- Sr2RuSnO6 in I4/m, No. 87: PBE cell volume per atom 13.2 A^3/atom
- BeCo2O3 in Imm2, No. 44, -1% biaxial strain in the (001) plane: SevenNet-l3i5 (machine-learned potential) cell volume per atom 10.5 A^3/atom
- SnGe3O8 in P2, +2% uniaxial strain along [001]: optB88-vdW cell volume per atom 10.4 A^3/atom
- CaLi2 in I4/mmm, No. 139: LAK cell volume per atom 28.7 A^3/atom; vs experimental value: CaLi2 (Fd-3m): volume 28.94 Å³/atom (diffraction)